Computed values

Crystal & Space group & Case & Theory & Remark & Atomic volume [Å^3/atom] & measured \\
\hline
orthorhombic Ag12Sn3Sb & Pmm2, no. 25 & -1.5% uniaxial strain along [100] & r²SCAN & - & 18.9 & - \\
hexagonal Ba2Sn2Se3Te3 & P-6m2, no. 187 & at 2 GPa & SevenNet-l3i5 (machine-learned potential) & - & 32.2 & - \\
ScBN2 & Cm & +0.8% biaxial strain in the (100) plane & PBEsol & - & 9.5 & - \\
orthorhombic Ba2BiTaO6 & Amm2, no. 38 & started as Amm2 & MACE-MPA-0+D3(BJ) (machine-learned potential) & - & 16.8 & - \\
orthorhombic TaNbO5 & Pmc2_1, no. 26 & -1.2% biaxial strain in the (010) plane & PBEsol & - & 16.9 & - \\
tetragonal YCd4SbO4 & P4/mmm, no. 123 & - & PBE & - & 18.5 & - \\
tetragonal BiCoS3 & P4mm, no. 99 & +2% uniaxial strain along [001] & PET-OMat-S (machine-learned potential) & doubtful: it relaxed to a cell whose proportions differ from the given one's by over 8% & 20.5 & - \\
rhombohedral Sc2InGaSe6 & R3, no. 146 & +2% biaxial strain in the (0001) plane & r²SCAN & - & 24.7 & - \\
orthorhombic PbZnSeTe & Fmmm, no. 69 & at 6 GPa & revPBE & - & 24.9 & - \\
alpha-quartz SiO2 & P3221 & at 3 GPa & non-SCC DFTB (tight binding) & - & 11.3 & SiO2 (P3221) at ambient pressure: volume = 12.58 Å³/atom (298 K, diffraction) \\
rhombohedral ScGaN2 & R-3m, no. 166 & +0.5% biaxial strain in the (0001) plane & PBE & - & 10.7 & - \\
cubic W3Pt & Pm-3m, no. 221 & - & r²SCAN & - & 15.5 & - \\
W2MoO9 & Cmmm & +0.8% uniaxial strain along [001] & PBE & - & 15.4 & - \\
Al4TeSeP2 & Fmm2 & at 3 GPa & PET-OMat-S (machine-learned potential) & - & 20.3 & - \\
rhombohedral Li2AuCuCd4 & R3m, no. 160 & - & PBE & - & 17.9 & - \\
Pb2OS & P-4m2 & - & rev-vdW-DF2 & - & 22.7 & - \\
tetragonal Ba2RuSnO6 & P4/mmm, no. 123 & +1% biaxial strain in the (001) plane & MACE-MPA-0 (machine-learned potential) & - & 14.3 & - \\
Al5Sb4As & R3m & - & PBEsol & - & 28.0 & - \\
tetragonal Zr2GeSiO8 & I-4, no. 82 & -3% biaxial strain in the (001) plane & PBE & - & 10.1 & - \\
monoclinic NbReGe2Si2 & Cm, no. 8 & +1% biaxial strain in the (001) plane & PBEsol & - & 14.6 & - \\
InGaNAs & P3m1 & - & PBEsol & - & 18.9 & - \\
triclinic HfZrN2 & P-1, no. 2 & - & SevenNet-l3i5 (machine-learned potential) & - & 12.0 & - \\
rhombohedral ScNbC2 & R-3m, no. 166 & +0.5% biaxial strain in the (0001) plane & MACE-MPA-0 (machine-learned potential) & - & 12.1 & - \\
hexagonal MoN & P6_3/mmc, no. 194 & +3% biaxial strain in the (0001) plane & PET-OMat-S (machine-learned potential) & - & 10.5 & unstrained MoN (P63mc): volume = 10.01 Å³/atom (diffraction) \\